Simulation summary

As measured, ReB2 (P63/mmc) has a bulk modulus of 383 GPa (hexagonal ReB2 type, 295 K, resonant ultrasound spectroscopy), a shear modulus of 273 GPa (hexagonal ReB2 type, 295 K, resonant ultrasound spectroscopy) and a Young's modulus of 712 GPa. According to HSE, hexagonal rhenium diboride (P63/mmc, No. 194) has a bulk modulus calculated with the HSE06 hybrid functional of 368 GPa, a HSE06 shear modulus G of 302 GPa and a HSE06 Young's modulus of 711 GPa. At the r2SCANh level, MgBe2H6 (C2/c, No. 15) (species: H2, start: crystal) shows a mass of H2 liberated in step 1 per unit mass of starting material of 8.33 %. At the r²SCAN level, LaCr2Fe2Al8 (Fmmm, No. 69) shows a highest magnetic moment on any atom of 2.96 μ_B, a magnetisation μ0M of 0.24 T, an absolute DOS spin polarization at EF of 12 % and an energy change from FM to the most stable non-FM ordering of -170 meV per magnetic atom. At the r²SCAN level, Rb3Li(O2)4 (I4/mmm) shows a formation enthalpy of -0.93 eV per atom. According to HSE06+D3, V2MoO7 (P21, No. 4) has a highest magnetic moment on any atom of 0.79 μ_B, a magnetisation μ0M of 0.11 T and an energy change from FM to the most stable non-FM ordering of -2 meV per magnetic atom. At the r2SCAN+U level, ZnNiO2 (R-3m, No. 166) shows a formation enthalpy of -1.41 eV per atom. According to r²SCAN, SrTi3Au5 (Imma) has a mean atomic volume of 20.6 Å³ per atom. When ThC (Fm-3m) is measured, the bulk modulus is 125 GPa. According to r²SCAN, ThC (thorium monocarbide) (P63/mmc, No. 194) has a bulk elastic modulus of 129 GPa. According to r2SCAN+U, La3TiO6 (P1, No. 1) has a formation enthalpy of -3.62 eV per atom. According to r2SCAN+U, Cr5Nb2W2O18 (P42nm, No. 102) has a formation enthalpy of -2.48 eV per atom. At the r²SCAN level, LaGaHf2O6 (Pmc21, No. 26) shows a formation enthalpy of -3.29 eV per atom. According to r2SCAN+U, Cs3FeI2Br3F (Pc, No. 7) has a net spin moment of 0.00 μB/atom. According to r2SCAN+U, Sr2Ti2AsF5 (Fmm2, No. 42) has a theoretical smallest direct gap of 1.09 eV. Experimentally, CuO (C2/c) has a density of 6.43 g/cm³ (specific gravity). At the r2SCAN+U level, monoclinic copper(II) oxide (C2/c, No. 15) shows a D_calc of 6.22 g/cm3 and an energy above the convex hull of competing phases of 9 meV/atom. According to r²SCAN, Ra6Bi2O11 (P1, No. 1) has a decomposition energy per O2 released of 3.54 eV per molecule and a mass of O2 liberated in step 1 per unit mass of starting material of 1.6 %. At the HSE level, Li3FeN2 (lithium iron nitride) (I-42d, No. 122) shows a net spin moment of 0.00 μB/atom.